DFT results

Within HSE06@PBE, MgLaLuO4 in I4mm is found to have a calculated direct band gap of 4.831 eV.
Within HSE06@PBE, hexagonal ZnS in No. 194 is found to have a calculated direct band gap of 2.618 eV. As measured, ZnS (cubic, F-43m) has a band gap of 3.68 eV (298 K).
monoclinic ordered Hf0.5Zr0.5SSe in No. 8 was studied in GW (G0W0 from PBE), where its calculated direct band gap equals 1.170 eV.
Within hybrid DFT (HSE06), HfNiSi in F-43m (+0.75% uniaxial strain along [001]) is found to have a calculated direct band gap of 1.559 eV.
A sheet of PdPtSe2S2 (+0.75% uniaxial strain along a shortest lattice vector) was studied in SCAN, where its calculated direct band gap equals 1.652 eV.
Within DFT (PBE), tetragonal ordered Mg0.5Zn0.5O in No. 123 ((001) plane strained biaxially by +3%, remaining dimensions unchanged) is found to have a calculated direct band gap of 2.130 eV. As measured, Mg0.5Zn0.5O (alloy, P63mc) has a band gap of 4.5 eV (film).
Within PBE0@PBE, diopside (CaMgSi2O6) in No. 15 (biaxial ε∥ = +2%, (001) plane) is found to have a calculated direct band gap of 7.586 eV.
Within PBE+D3, MgZn2Se3 in Imm2 is found to have a calculated direct band gap of 1.674 eV.
NaInI2O6 in Pc (+1.5% biaxial strain in the (001) plane) was studied in HSE06@PBE, where its calculated direct band gap equals 1.870 eV.
Within HSE06@PBE, hexagonal GeSi4C7 in No. 174 is found to have a calculated direct band gap of 0.802 eV.
rhombohedral Pb3Ge3WO12 in No. 146 (biaxial ε∥ = +1%, (0001) plane) was studied in PBE0@PBE, where its calculated direct band gap equals 5.841 eV.
Within GFN1-xTB (tight binding), monoclinic ordered Zr0.25Ti0.75O2 in No. 3 (uniaxial strain ∥ [001]: +1.6%) is found to have a calculated direct band gap of 1.851 eV.
tetragonal ordered Hf0.5Zr0.5SiO4 in No. 119 ((001) plane strained biaxially by -4.5%, remaining dimensions unchanged) was studied in DFT-LDA, where its calculated direct band gap equals 5.731 eV.
WMoSSe3 in P3m1 was studied in rev-vdW-DF2, where its calculated direct band gap equals 1.435 eV.
hexagonal Ga3V3N8 in No. 174 ((0001) plane strained biaxially by +2%, remaining dimensions unchanged) was studied in DFT (PBEsol) (remark: doubtful: the gap is so narrow that the bands may be crossed or inverted), where its calculated direct band gap equals 0.641 eV.
Within RPBE, orthorhombic ordered Hf0.25Zr0.75O2 in No. 38 (biaxial ε∥ = +3%, (010) plane) is found to have a calculated direct band gap of 4.124 eV.